formula; symmetry; theory; result; expt.
Sc₂HgNaTe₄; P4/mmm; GGA-PBE; "elastic stiffness c33 88.00 GPa; elastic stiffness c44 14.70 GPa; ν (Hill average) 0.309; longitudinal acoustic velocity (polycrystalline average) 3.564 km s⁻¹; polycrystalline shear wave velocity 1.875 km s⁻¹; θD from the mean sound velocity 205.9 K"; -
ordered CdSe₀.₅Te₀.₅; P3m1; GGA-PBE; "elastic stiffness c33 66.62 GPa; elastic stiffness c44 11.47 GPa"; -
ordered Ba₀.₅Sr₀.₅ZrO₃; P4/mmm; r²SCAN; "elastic stiffness c33 331.4 GPa; elastic stiffness c44 82.77 GPa; ν (Hill average) 0.252; longitudinal acoustic velocity (polycrystalline average) 7.187 km s⁻¹; polycrystalline shear wave velocity 4.141 km s⁻¹; θD from the mean sound velocity 560.3 K"; -
ordered GaSe₀.₅S₀.₅; P-6m2; PBE+D3(BJ); "elastic stiffness c33 38.05 GPa; elastic stiffness c44 10.34 GPa"; -
anatase-type tin dioxide; -; GGA-PBEsol; "elastic stiffness c33 201.5 GPa; elastic stiffness c44 37.61 GPa; ν (Hill average) 0.352; longitudinal acoustic velocity (polycrystalline average) 6.037 km s⁻¹; polycrystalline shear wave velocity 2.889 km s⁻¹; θD from the mean sound velocity 404.5 K"; "SnO2 (P42/mnm): Poisson's ratio = 0.29 (single crystal, Voigt-Reuss-Hill average of ultrasonic elastic constants), Debye temperature = 570 K; SnO2 (rutile, P42/mnm): longitudinal speed of sound = 7.062 km/s (298 K, Hill average from single-crystal constants, ultrasonic pulse), transverse speed of sound = 3.818 km/s (298 K, Hill average from single-crystal constants, ultrasonic pulse)"
Mg2SnSiO6; R3; GGA-PBE; "elastic stiffness c33 252.6 GPa; elastic stiffness c44 73.04 GPa; ν (Hill average) 0.259; longitudinal acoustic velocity (polycrystalline average) 7.680 km s⁻¹; polycrystalline shear wave velocity 4.383 km s⁻¹; θD from the mean sound velocity 666.7 K"; -
NbTaN; P4/nmm; GGA-PBEsol; "elastic stiffness c33 430.5 GPa; elastic stiffness c44 95.62 GPa"; -
WMoTe4; P-6m2; DFT-LDA; "elastic stiffness c33 53.84 GPa; elastic stiffness c44 27.51 GPa; ν (Hill average) 0.171"; -
ScAsSe2Te; R3m; PBE+D3(BJ); "elastic stiffness c33 67.12 GPa; elastic stiffness c44 37.06 GPa; ν (Hill average) 0.218"; -
ordered CdSe₀.₂Te₀.₈; I4/mmm; rev-vdW-DF2; "elastic stiffness c33 89.18 GPa; elastic stiffness c44 17.74 GPa; ν (Hill average) 0.309; longitudinal acoustic velocity (polycrystalline average) 3.430 km s⁻¹; polycrystalline shear wave velocity 1.804 km s⁻¹; θD from the mean sound velocity 198.3 K"; -
zinc silicon nitride; P3m1; revPBE+D3(BJ); "elastic stiffness c33 410.0 GPa; elastic stiffness c44 59.97 GPa; ν (Hill average) 0.291; longitudinal acoustic velocity (polycrystalline average) 7.784 km s⁻¹; polycrystalline shear wave velocity 4.226 km s⁻¹; θD from the mean sound velocity 643.5 K"; -
LuOBiS₂; P4/nmm; PBE+D3(BJ); "elastic stiffness c33 95.94 GPa; elastic stiffness c44 12.04 GPa; ν (Hill average) 0.317"; -